Formula  Symmetry  System  Method  Remark  Result  experiment
Ag$_{2}$PdO$_{2}$  #12  -  DFT (PBE)  -  unit-cell edge length a 5.487 Å; b lattice parameter 10.23 Å; c 3.044 Å  -
CuPt-ordered GaP$_{0.5}$As$_{0.5}$  -  Pb$_{\mathrm{Ga}}$ (next to 3 As and 1 P), 1 in 14  DFT (PBE)  -  unit-cell edge length a 4.023 Å; c 19.73 Å; mean distance between the dopant and its 4 nearest neighbours 2.719 Å; per-atom volume change ΔV/V$_{0}$ 3.636 %  -
RuCoAl$_{2}$  #123  -  DFT (PBEsol)  -  unit-cell edge length a 2.912 Å; c 5.795 Å; theoretical density 7.229 g cm⁻³; nearest-neighbor distance averaged over all atoms 2.505 Å; shortest interatomic distance 2.491 Å  -
GeSb$_{2}$Se$_{4}$  #166  under +1.5% of biaxial strain in the (0001) plane (on the ordered crystal's own axes)  DFT (PBEsol)  -  unit-cell edge length a 3.913 Å; c 37.35 Å  -
CoCu  #194  Fe$_{\mathrm{Cu}}$, 1 in 18  DFT (PBEsol)  -  unit-cell edge length a 2.460 Å; c 8.280 Å; mean distance between the dopant and its 12 nearest neighbours 2.476 Å; per-atom volume change ΔV/V$_{0}$ -0.055 %  -
ordered CuSe$_{0.5}$Te$_{0.5}$  #25  -  PBE+D3(BJ)  -  unit-cell edge length a 3.048 Å; b lattice parameter 3.951 Å; c 6.425 Å  -
Ti$_{3}$Ta$_{3}$Al$_{2}$C$_{4}$  #164  -  DFT (PBEsol)  -  unit-cell edge length a 3.077 Å; c 18.61 Å  -
TaSbO$_{5}$  #6  -  DFT (PBEsol)  -  unit-cell edge length a 3.862 Å; b lattice parameter 3.826 Å; c 6.738 Å  -
ordered Cd$_{0.6}$Zn$_{0.4}$S  #8  In$_{\mathrm{Cd}}$ (site 2 of 3), 1 in 9  DFT (PBE)  -  unit-cell edge length a 13.45 Å; b lattice parameter 4.048 Å; c 10.01 Å; mean distance between the dopant and its 4 nearest neighbours 2.584 Å; per-atom volume change ΔV/V$_{0}$ 1.345 %  -
MnPtFe6  P4/mmm  -  DFT (PBEsol)  doubtful  unit-cell edge length a 3.535 Å; c 7.114 Å  -
SrTiO$_{3}$  #99  -  DFT (PBEsol)  -  unit-cell edge length a 3.894 Å; c 3.904 Å; theoretical density 5.147 g cm⁻³; nearest-neighbor distance averaged over all atoms 2.081 Å; average bond length from Sr to its 12 closest atoms 2.756 Å  SrTiO3 (Pm-3m): density 5.122 g/cm³ (293 K)
cubic spinel Ge$_{3}$N$_{4}$  -  -  DFT (PBEsol)  -  unit-cell edge length a 8.230 Å; theoretical density 6.528 g cm⁻³; nearest-neighbor distance averaged over all atoms 1.924 Å; average bond length from Ge to its 4 closest atoms 1.961 Å  a = 8.213 Å (γ, spinel), density 6.57 g/cm³ (γ, spinel)
ordered Ge$_{0.5}$Si$_{0.5}$O$_{2}$  #82  -  DFT (PBE)  -  unit-cell edge length a 5.047 Å; c 7.506 Å  -
Ca$_{6}$Cu$_{3}$Al$_{19}$Sn$_{2}$  #35  middle pair  DFT (PBEsol)  -  unit-cell edge length a 5.940 Å; b lattice parameter 17.86 Å; c 11.35 Å; shortest Sn–Sn distance 4.186 Å  -
Sn2SiGe3  P3m1  In substituting for Sn (next to 4 Sn), 1 in 12  DFT (PBE)  -  unit-cell edge length a 4.196 Å; c 21.31 Å; mean distance between the dopant and its 4 nearest neighbours 2.777 Å; per-atom volume change ΔV/V$_{0}$ -0.419 %  -
In4Ga2PAs5  P3m1  S substituting for As (site 2 of 5), 1 in 15  DFT (PBEsol)  -  unit-cell edge length a 4.184 Å; c 20.56 Å; mean distance between the dopant and its 4 nearest neighbours 2.621 Å; per-atom volume change ΔV/V$_{0}$ 0.337 %  -
ordered Mg$_{0.25}$Zn$_{0.75}$O  #8  Cu$_{\mathrm{Mg}}$ (site 2 of 2), 1 in 4  DFT (PBE)  -  unit-cell edge length a 21.84 Å; b lattice parameter 3.280 Å; c 5.673 Å; mean distance between the dopant and its 4 nearest neighbours 2.010 Å; per-atom volume change ΔV/V$_{0}$ -0.036 %  -
Sn$_{5}$Si$_{7}$  #8  As$_{\mathrm{Si}}$ (site 2 of 7), 14.3% As  DFT (r2SCAN)  -  unit-cell edge length a 18.04 Å; b lattice parameter 4.217 Å; c 8.458 Å; mean distance between the dopant and its 4 nearest neighbours 2.694 Å; per-atom volume change ΔV/V$_{0}$ 1.512 %  -
Co3O4  Fd-3m  -  DFT (PBEsol)  -  unit-cell edge length a 7.972 Å  a = 8.084 Å (cubic spinel, powder XRD)
orthorhombic Ca$_{2}$Sn  -  -  DFT (PBE)  -  unit-cell edge length a 7.803 Å; b lattice parameter 5.131 Å; c 9.600 Å; theoretical density 3.437 g cm⁻³; nearest-neighbor distance averaged over all atoms 3.223 Å; shortest interatomic distance 3.160 Å  a = 7.975, b = 5.044 Å (experimental column, on the paper's own axes), density 3.47 g/cm³ (single crystal, 273 K)
ordered In$_{0.5}$Ga$_{0.5}$Se  #160  Pb$_{\mathrm{Ga}}$, 14.3% Pb  PBE+D3(BJ)  -  unit-cell edge length a 3.951 Å; c 24.46 Å; mean distance between the dopant and its 4 nearest neighbours 2.888 Å; per-atom volume change ΔV/V$_{0}$ 2.786 %  -
Mg4CdO5  Immm  -  DFT (PBE)  -  unit-cell edge length a 3.072 Å; b lattice parameter 4.398 Å; c 15.55 Å; theoretical density 4.577 g cm⁻³; nearest-neighbor distance averaged over all atoms 2.122 Å; shortest interatomic distance 2.080 Å  -
ordered Si$_{0.125}$Ge$_{0.875}$  #38  -  DFT (r2SCAN)  -  unit-cell edge length a 3.984 Å; b lattice parameter 9.782 Å; c 9.746 Å  -
ordered Ge$_{0.5}$Si$_{2.5}$N$_{4}$  #6  C$_{\mathrm{N}}$ (site 6 of 8), 1 in 24  DFT (PBE)  -  unit-cell edge length a 7.723 Å; b lattice parameter 2.968 Å; c 7.774 Å; mean distance between the dopant and its 3 nearest neighbours 1.834 Å; per-atom volume change ΔV/V$_{0}$ 0.882 %  -